First-principles data

NbHf2CN2 in Imm2, No. 44 | LAK | volume: 12 Å³ per atom
AlAgLi2 in F-43m, No. 216 | GGA-PBEsol | density of states within about 0.2 eV of the Fermi level: 0.319 states/eV per atom | mean Fermi velocity: 10.00 10⁵ m/s
TaSi3C2Ge2 in Pm | SevenNet-l3i5 (machine-learned potential) (remark: without LO-TO splitting) | top optical phonon: 822 cm⁻¹
Cu5CdO6 in Cm, No. 8 | revPBE+D3(BJ) (remark: doubtful: it includes the strain energy of another functional's geometry) | energy of formation: -0.3 eV per atom
rutile-type ZrO2, biaxial ε∥ = +3.6%, (001) plane | GGA-PBEsol | strain normal to the (001) plane: -2.041 %
AuSi4 in Ccce, No. 68, under 10 GPa | GGA-PBE | density of states at the Fermi level: 0.384 states/eV per atom
Cu3PAs in Pmm2, No. 25 | GGA-PBE | lowest optical phonon at the zone centre (negative if imaginary): 63.56 cm⁻¹
SnAs2Se2Te2, free-standing 2D crystal, lattice fixed to that of SnSb2Se2Te2 | r²SCAN | calculated band gap: 0.0 eV
Pb4AuPd in I422, No. 97, biaxial ε∥ = -1.2%, (001) plane | r²SCAN | strain normal to the (001) plane: 1.614 %
pseudocubic In2CdSe4, +2.25% [110]/[001] shear strain | GGA-PBEsol | calculated smallest direct gap: 0.839 eV [expt.: unstrained In2CdSe4 (P-42m): smallest direct gap 1.72 eV (photocurrent spectral response in a photoelectrochemical cell)]
ZnBe3O3Te in Pm, No. 6 | GGA-PBEsol | density: 3.994 g/cm³ | mean distance to the nearest neighbour: 1.749 Å | lattice constant a: 5.923 Å | lattice constant b: 2.838 Å | lattice constant c: 6.632 Å | β of the conventional cell: 91.60 °
ordered AlP0.5As0.5 in R3m, No. 160 | GGA-PBE | volume: 22 Å³ per atom
ordered Hf0.5Ti0.5O2 in I41md, No. 109, biaxial ε∥ = +2.25%, (001) plane | TPSS | hole mass (harmonic mean over directions): 3.105 m_e | energy relative to the unstrained cell: 11.72 meV/atom | mean in-plane stress, positive in tension: 7.446 GPa
ordered SrZr0.5Ti0.5O3 in Pmm2, No. 25 | SevenNet-l3i5 (machine-learned potential) | volume: 14 Å³ per atom
ordered Hf0.75Ti0.25SeTe, free-standing 2D crystal, lattice fixed to that of Hf3ZrSe4Te4 | rSCAN (remark: doubtful) | work function: 5.0 eV
ordered In0.5Ga0.5AlO3 in R3, No. 146, uniaxial [0001] strain of +2.4%, laterally clamped | GGA-PBEsol | hole mass (harmonic mean over directions): 1.628 m_e | energy relative to the unstrained cell: 5.119 meV/atom | uniaxial stress, positive in tension: 7.470 GPa
CSi5N8 in I-4, No. 82 | GGA-PBE (remark: doubtful) | hole mass (harmonic mean over directions): 1.436 m_e
AuCuSn2 in P-3m1 | PET-OMat-S (machine-learned potential) | volume: 22 Å³ per atom
Ta2CaO6 in P42/mnm, No. 136 | GGA-PBE (remark: doubtful) | mean electron mass: 2.08 electron masses
Al2GaAs3 in Imm2, No. 44 | GGA-PBEsol | lattice constant a: 4.018 Å | lattice constant b: 12.04 Å | lattice constant c: 5.669 Å | density: 4.220 g/cm³ | mean distance to the nearest neighbour: 2.456 Å
WO3 in P-421m, No. 113 | r²SCAN | volume: 14 Å³ per atom [expt.: WO3 (P21/c): volume 13.24 Å³/atom (diffraction)]
GaB3P4 in P-43m, No. 215 | TPSS | calculated band gap: 0.4 eV
Sr4Bi3 in I-43d | vdW-DF-C09 (remark: doubtful: the average over energy may be far from the value at the Fermi level itself, and can even change the other way) | density of states within about 0.4 eV of the Fermi level: 0.532 states/eV per atom
GaAgSeTe in P3m1, No. 156, uniaxial strain ε = -1.6% along [0001] | PBE+D3(BJ) | density of states within about 0.2 eV of the Fermi level: 0.352 states/eV per atom | mean Fermi velocity: 6.265 10⁵ m/s
MoTiN2 in P-6m2, No. 187 | PET-OMAD-S (machine-learned potential) | bulk modulus: 297 GPa
NbAgN2 in R-3m, No. 166 | PBE0@PBE | calculated band gap: 2.6 eV
MnCo2 in I4/mcm, No. 140 | GGA-PBEsol | density: 8.887 g/cm³ | mean distance to the nearest neighbour: 2.199 Å | lattice constant a: 5.525 Å | lattice constant c: 4.231 Å | mean distance from the Mn site to its 10 nearest neighbours: 2.321 Å
Zn2MgO3 in Cmc21, No. 36, uniaxial strain ε = -3% along [010] | GGA-PBEsol | calculated smallest direct gap: 1.452 eV [expt.: Zn2MgO3 (alloy, P63mc): band gap 3.99 eV (film, optical transmission)]
BeCdNCl in P3m1 | DFT-LDA | mean electron mass: 0.22 electron masses
WCuSr2Se6 in Fm-3m, No. 225 | PET-OMAD-S (machine-learned potential) | lowest optical phonon at the zone centre (negative if imaginary): -82.08 cm⁻¹
TaSbO5 in I4mm, at 10 GPa | GGA-PBE | calculated band gap: 2.1 eV
ordered ZnS0.75Se0.25 in P3m1, No. 156 | HSE06@PBE | calculated smallest direct gap: 2.769 eV